Calculated properties

Within r2SCAN+rVV10, Ge2TeSe (space group R-3m) is found to have a cell volume per atom of 24.1 Å³ per atom. the copper germanide Cu3Ge (space group Pm-3m) was studied in r²SCAN, where its cell volume per atom equals 12.4 Å³ per atom. Within PBEsol, Rb6PdGe2 (space group R-3m) is found to have a cell volume per atom of 39.5 Å³ per atom. Within r²SCAN, KW31 intermetallic (space group Fm-3m) (non-spin-polarized) is found to have a cell volume per atom of 16.1 Å³ per atom. the lanthanum platinum silicide La2Pt6Si (space group R-3m) was studied in r²SCAN, where its cell volume per atom equals 18.9 Å³ per atom. the copper nickel manganese oxide Cu2NiMnO4 (space group P2/m) was studied in r2SCAN+U, where its cell volume per atom equals 10.7 Å³ per atom. In the lab, GeS (Pnma) shows a volume of 20.54 Å³/atom (diffraction). Within r2SCAN+D4, alpha-GeS is found to have a cell volume per atom of 21.3 Å³ per atom. L12 ScAl3 (space group Pm-3m) was studied in LDA, where its cell volume per atom equals 16.4 Å³ per atom. Measurements on CsBiF6 (R-3) find a volume of 18.78 Å³/atom (diffraction). Within r2SCAN+rVV10, the cesium bismuth fluoride CsBiF6 (space group R-3) is found to have a cell volume per atom of 17.7 Å³ per atom. Within r2SCAN+rVV10, the magnesium tin oxide Mg2Sn3O8 (space group P6_3mc) is found to have a cell volume per atom of 12.0 Å³ per atom. Within r²SCAN, the vanadium cobalt antimonide VCoSb (space group F-43m) is found to have a cell volume per atom of 16.4 Å³ per atom. Within r²SCAN, the gold scandium molybdenum oxide AuSc7Mo12O48 (space group P1) is found to have a cell volume per atom of 18.0 Å³ per atom. In experiments on V5O9 (P-1), the volume is 10.00 Å³/atom (diffraction). Within r²SCAN, Magnéli phase V5O9 is found to have a cell volume per atom of 10.0 Å³ per atom. Ba2Pt3Ga5 intermetallic (space group Ibam) was studied in r²SCAN, where its cell volume per atom equals 21.1 Å³ per atom. Ba3Mg4Sn4 intermetallic (space group Immm) was studied in r²SCAN, where its cell volume per atom equals 30.8 Å³ per atom. CdInPSe (space group R3m) was studied in r²SCAN, where its cell volume per atom equals 27.2 Å³ per atom. La2PSe (space group R-3m) was studied in r2SCAN+rVV10, where its cell volume per atom equals 27.9 Å³ per atom. As measured, NaNbO2 (P63/mmc) has a volume of 11.01 Å³/atom (diffraction). Within HSE06, the sodium niobium oxide NaNbO2 (space group P6_3/mmc) is found to have a cell volume per atom of 10.8 Å³ per atom. Within HSE06+D3, CdIn4Sb4Se (space group Imm2) is found to have a cell volume per atom of 32.3 Å³ per atom. Within HSE06, La16Ga16O47S (space group Imm2) is found to have a cell volume per atom of 11.9 Å³ per atom. Within r²SCAN, Mg32MnPt16Sn15 intermetallic (space group Fmm2) is found to have a cell volume per atom of 19.4 Å³ per atom. Within HSE06, Bi4MnSi5O18 (space group Pm) is found to have a cell volume per atom of 14.1 Å³ per atom. AgHf12Sn3O32 (space group P1) was studied in r²SCAN, where its cell volume per atom equals 12.2 Å³ per atom. Within r²SCAN, the calcium chromium fluoride Ca26CrF54 (space group Immm) is found to have a cell volume per atom of 13.3 Å³ per atom.